Calculated properties

* Hf₅Si₃ (P6₃/mcm, #193): r²SCAN, harmonic highest phonon frequency calculated with r2SCAN 378 cm-1, ω_min at cell-doubling q-points (r2SCAN, negative if imaginary) 57 cm-1, r2SCAN upper-to-lower edge frequency ratio of the lowest phonon band gap (1 if no gap) 1.068
* ZrRh6Zn (P4/mmm): r2SCAN volume 14.5 Å³/atom
* Ta7W5 (P4/mmm), (111) surface: r2SCAN surface energy σ 3.07 J/m^2
* Magnéli phase O₉V₅ (P1̄, #2): r²SCAN+rVV10 volume 9.9 Å³/atom [expt.: volume 10.09 Å³/atom (diffraction)]
* Bi₂In₄Se₉ (P3̄c1, #165), temperature: 300, bands: hse06, carriers: electrons, doping: 19: phonons at Γ and the response to a field (r²SCAN) AMSET input static dielectric constant ε_0 31.2, effective polar optical phonon energy ħω_po 22 meV
* milotaite (PdSbSe): r²SCAN, from the optical spectrum plasma frequency of the conduction electrons 2.92 eV
* Ge₄STh₅ (I4/m, #87), (100) face: r2SCAN surface energy σ 1.18 J/m^2
* Sr4V4O11 (Cmmm): r2SCAN largest atomic magnetic moment 1.21 Bohr magnetons
* Zr5In4Al (P4/mmm): r²SCAN, from the optical spectrum plasma frequency of the conduction electrons 4.48 eV
* BaCrO₆Te (C2, #5): Boltzmann equation in the hybrid HSE06 (remark: without scattering by spins) lattice thermal conductivity anisotropy ratio κ_max/κ_min at 300 K (BTE, HSE06) 1.68, HSE06 Boltzmann-transport lattice thermal conductivity κ_l along the poorest-conducting direction at 300 K 2.07 W/m·K, directionally averaged HSE06 κ_L at 300 K 3.01 W/m·K
* Sc2SbS (R-3m), temperature: 300: self-consistent phonons (a learned potential corrected by r²SCAN, on DFT's structure as the potential relaxed it when warm) static ω_min in the supercell (SCPH, r2SCAN-corrected ML potential, T = 300 K) 65 cm-1, static frequency of the softest cell-doubling mode at 300 K (SCPH, r2SCAN-corrected potential) 76 cm-1, static SCPH frequency of the lowest zone-center optical mode at 300 K using an r2SCAN-corrected MLIP 165 cm-1, degree of anharmonicity at 300 K with zero-point vibrations included (SCPH, ML potential corrected to r2SCAN) 0.22, mean atomic volume at 300 K by SCPH with an r²SCAN-corrected machine-learned force field 21.57 Å³/atom, SCPH lattice vibrational free energy at 300 K (r2SCAN-corrected machine-learned force field) -13.1 meV atom⁻¹
* Be₃Ti₅ (P4/mmm, #123), (101) face: r2SCAN surface energy σ 2.49 J/m^2